Calculated properties

compound, symmetry, system, theory, remark, result, experimental value
Sn3TeSe5, R3, (0001) in-plane biaxial strain of -1.5%, r²SCAN+rVV10+SOC, -, "energy relative to the unstrained structure 4.833 meV/atom; average in-plane normal stress (+ tensile, − compressive) -1.921 GPa", -
NiSi, Pmmn, -, r²SCAN, without LO-TO splitting, highest phonon wavenumber at q = 0 (without LO–TO splitting) 421 cm-1, "NiSi (Pnma): highest zone-centre phonon 398 cm⁻¹ (film, Raman scattering at room temperature)"
Sc3Ir2Cu, P4/mmm, -, PET-OMAD-S (machine-learned potential), -, ΔE_f -0.78 eV/atom, -
RuNi8, I4/mmm, -, HSE06, -, cell volume per atom 11.6 Å³ per atom, -
ZrSnPt3Se10, P3m1, external pressure of 1.5 GPa, LDA, -, cell volume per atom 20.8 Å³ per atom, -
HgSnSe, Cmme, (001) in-plane biaxial strain of +2%, rev-vdW-DF2, doubtful, energy relative to the unstrained structure 6.757 meV/atom, -
YScCTe, P63mc, -, GGA-PBEsol, -, lowest ω_opt(Γ) (< 0 if imaginary) 75.98 cm-1; 300 K lattice-scattering resistivity in the basal plane 43.91 μΩ-cm; phonon-limited resistivity along the c axis at 300 K 199.8 μΩ-cm; λ 0.346; electron mean free path λ (300 K) 5.305 nm, -
Mg2CdZnTe4, P-4m2, "+3% biaxial strain parallel to (110), zero out-of-plane strain", GGA-PBEsol, doubtful, mean clamped-ion dielectric constant 7.294; isotropically averaged refractive index n(λ → ∞) 2.701, -
Y2S2BrI, Pmm2, -, r²SCAN+rVV10, -, electron band mass 0.71 m0, -
Be4Se3O, P-43m, keeping the Be4S3O lattice, GGA-PBEsol, without LO-TO splitting, highest phonon wavenumber at q = 0 (without LO–TO splitting) 749 cm-1, -
AgHg2BSe4, Pmn21, -, r²SCAN, -, electron band mass 0.06 m0, -
TiTaAl2, Pmmm, -, GGA-PBEsol, -, average DOS within approximately ±0.2 eV of the Fermi level 0.643 states/eV per atom; mean Fermi speed 4.169 10⁵ m/s; VRH shear modulus G 71.17 GPa; Hill-averaged Young's modulus 183.2 GPa; polycrystalline Poisson's ratio ν (Hill average) 0.287; longitudinal acoustic velocity (polycrystalline average) 5.704 km/s, -
ZrGeO4, I41/amd, (001) in-plane biaxial strain of +0.5%, optPBE-vdW, -, cell volume per atom 12.2 Å³ per atom, unstrained ZrGeO4 (I41/a): volume 10.41 Å³/atom (diffraction)
FrKBr2, R-3m, -, r²SCAN, -, total (electronic + ionic) dielectric constant 5.3, -
ZrV3, Fm-3m, keeping the TiV3 lattice, OFR2, -, average DOS within approximately ±0.2 eV of the Fermi level 1.520 states/eV per atom; mean Fermi speed 3.656 10⁵ m/s, -
LiHg2TlTe2Se2, C2, -, HISS+SOC, -, calculated E_g 0.72 eV, -
BaCaIrAgN, Imma, -, GGA-PBEsol, -, longitudinal acoustic velocity (polycrystalline average) 4.047 km/s; aggregate shear-wave velocity V_S 2.218 km/s; Debye temperature Θ_D from the average sound velocity 264.3 K, -
Nb6MoSn, Pm-3, -, HSE06, doubtful, average DOS within approximately ±0.2 eV of the Fermi level 0.565 states/eV per atom, -
Zr6Ta3IrRh2, Cmmm, -, GGA-PBEsol, -, B_0 164 GPa, -
SrCaO4, C2, (001) in-plane biaxial strain of +3%, r²SCAN, -, "lowest ω_opt(Γ) (< 0 if imaginary) 131.1 cm-1; direction-averaged lattice contribution to the thermal conductivity at 300 K 4.824 W/mK; κ_l,avg (300 K, no isotope scattering) 4.839 W/mK", -
Cu2In2Te3S, C2, -, GGA-PBEsol, -, mean In-site bond distance (CN = 4) 2.738 Å, -
In2LuAlSe5S, P1, -, HSE06, -, calculated E_g 1.60 eV, -
Fr2NaGaCl5F, I4mm, -, r²SCANh, -, calculated E_g 4.43 eV, -
HfVCS, P-6m2, -, PET-MAD-S 1.6 (machine-learned potential), -, VRH shear modulus G 108.6 GPa; Hill-averaged Young's modulus 270.1 GPa; elastic stiffness constant C11 294.2 GPa; elastic stiffness constant C12 100.3 GPa; elastic stiffness constant C13 118.5 GPa; elastic stiffness constant C33 321.0 GPa, -